{"formula": "Hg7O24Si12", "sg": "P6/mmm", "xc": "HSE06", "calculated minimum vertical gap between the valence and conduction bands [eV]": 1.90, "calculated band gap with SOC [eV]": 1.52, "theoretical density [g cm⁻³]": 3.89, "energy relative to competing phases [meV/atom]": 39}
{"formula": "Al6GaSb7", "sg": "R3", "xc": "r2SCAN+rVV10", "calculated minimum vertical gap between the valence and conduction bands [eV]": 1.81}
{"formula": "BCu2GaTe4", "sg": "I-42m", "xc": "HSE06", "calculated minimum vertical gap between the valence and conduction bands [eV]": 0.50}
{"formula": "rocksaline MgN2W", "xc": "HSE06", "calculated minimum vertical gap between the valence and conduction bands [eV]": 2.41, "calculated band gap with SOC [eV]": 1.60}
{"formula": "GaC5NH5I3", "sg": "P-1", "xc": "HSE06", "calculated minimum vertical gap between the valence and conduction bands [eV]": 3.87}
{"formula": "As2Bi4S3", "sg": "P-3m1", "xc": "HSE06", "calculated minimum vertical gap between the valence and conduction bands [eV]": 1.09}
{"formula": "spinel disodium tungstate", "xc": "r2SCAN", "calculated minimum vertical gap between the valence and conduction bands [eV]": 5.74}
{"formula": "thallous sulfide", "sg": "P63/mmc", "xc": "HSE06", "calculated minimum vertical gap between the valence and conduction bands [eV]": 1.12, "experiment": "Tl2S (R-3): band gap 1.0 eV (approximate)"}
{"formula": "AsOYZn", "sg": "R-3m", "xc": "HSE06", "calculated minimum vertical gap between the valence and conduction bands [eV]": 1.51, "calculated band gap with SOC [eV]": 1.33, "theoretical density [g cm⁻³]": 5.82, "energy relative to competing phases [meV/atom]": 14, "experiment": "AsOYZn (P4/nmm): band gap 1.9 eV (optical)"}
{"formula": "CeThO4", "sg": "Fd-3m", "xc": "HSE06", "calculated minimum vertical gap between the valence and conduction bands [eV]": 3.60}
{"formula": "Ba6O18Te2Ti3", "sg": "Imm2", "xc": "HSE06", "calculated minimum vertical gap between the valence and conduction bands [eV]": 4.44}
{"formula": "BrO2V", "sg": "P21/m", "xc": "HSE06", "calculated minimum vertical gap between the valence and conduction bands [eV]": 2.58, "calculated band gap with SOC [eV]": 2.51}
{"formula": "Cd4O14SbTa3", "sg": "R-3m", "xc": "HSE06", "calculated minimum vertical gap between the valence and conduction bands [eV]": 4.00, "calculated band gap with SOC [eV]": 3.59}
{"formula": "PaO2(OH)·3H2O", "sg": "P-1", "xc": "HSE06", "calculated minimum vertical gap between the valence and conduction bands [eV]": 4.90}
{"formula": "In4SSe5", "sg": "Imm2", "xc": "HSE06", "calculated minimum vertical gap between the valence and conduction bands [eV]": 0.76}
{"formula": "Be4LiNa3Sb4", "sg": "P-3m1", "xc": "HSE06+D3", "calculated minimum vertical gap between the valence and conduction bands [eV]": 2.15, "calculated band gap with SOC [eV]": 0.58, "theoretical density [g cm⁻³]": 4.23, "energy relative to competing phases [meV/atom]": 49}
{"formula": "Cd2F6Hg", "sg": "P3112", "xc": "r2SCAN+rVV10", "calculated minimum vertical gap between the valence and conduction bands [eV]": 2.67}
{"formula": "IrLa6O12", "sg": "R-3", "xc": "r2SCAN", "calculated minimum vertical gap between the valence and conduction bands [eV]": 1.16}
{"formula": "potassium dithorium phosphate", "sg": "C2/c", "xc": "HSE06", "calculated minimum vertical gap between the valence and conduction bands [eV]": 7.03, "calculated band gap with SOC [eV]": 7.05}
{"formula": "WSiS4", "sg": "Pca21", "xc": "HSE06+D3", "calculated minimum vertical gap between the valence and conduction bands [eV]": 2.51, "calculated band gap with SOC [eV]": 2.22, "theoretical density [g cm⁻³]": 4.28, "energy relative to competing phases [meV/atom]": 48}
{"formula": "In2Si2O7", "sg": "C2/m", "xc": "HSE06", "calculated minimum vertical gap between the valence and conduction bands [eV]": 4.82, "theoretical density [g cm⁻³]": 5.01, "energy relative to competing phases [meV/atom]": -12, "experiment": "density 5112 kg/m³"}
{"formula": "O7Si2Tl2", "sg": "C2/m", "xc": "HSE06", "calculated minimum vertical gap between the valence and conduction bands [eV]": 3.18, "calculated band gap with SOC [eV]": 2.59}
{"formula": "CuKPo3Th", "sg": "Cmcm", "xc": "HSE06", "calculated minimum vertical gap between the valence and conduction bands [eV]": 1.46, "calculated band gap with SOC [eV]": 0.76}
{"formula": "Al2CaNa2O12P2Si", "sg": "I41/acd", "xc": "HSE06", "calculated minimum vertical gap between the valence and conduction bands [eV]": 7.26}
{"formula": "Hf3O7Sn", "sg": "Pca21", "xc": "HSE06", "calculated minimum vertical gap between the valence and conduction bands [eV]": 3.19, "calculated band gap with SOC [eV]": 2.98}
{"formula": "AsBiCu2S4", "sg": "Pmn21", "xc": "HSE06", "calculated minimum vertical gap between the valence and conduction bands [eV]": 1.19}
{"formula": "MgN2Ti", "sg": "Pmc21", "xc": "HSE06", "calculated minimum vertical gap between the valence and conduction bands [eV]": 2.28}
{"formula": "Ba3N4W", "sg": "Pbca", "xc": "HSE06", "calculated minimum vertical gap between the valence and conduction bands [eV]": 2.93}
{"formula": "AgCsLa2Te4", "sg": "P21/c", "xc": "HSE06", "calculated minimum vertical gap between the valence and conduction bands [eV]": 2.03, "calculated band gap with SOC [eV]": 1.71}
{"formula": "Lu3AsSe3", "sg": "I4132", "xc": "HSE06", "calculated minimum vertical gap between the valence and conduction bands [eV]": 1.06, "calculated band gap with SOC [eV]": 0.90}
{"formula": "B2CS", "sg": "Pmc21", "xc": "HSE06", "calculated minimum vertical gap between the valence and conduction bands [eV]": 3.25}
{"formula": "Mg6O8Sn", "sg": "P4332", "xc": "HSE06", "calculated minimum vertical gap between the valence and conduction bands [eV]": 5.53, "theoretical density [g cm⁻³]": 4.25, "energy relative to competing phases [meV/atom]": 52}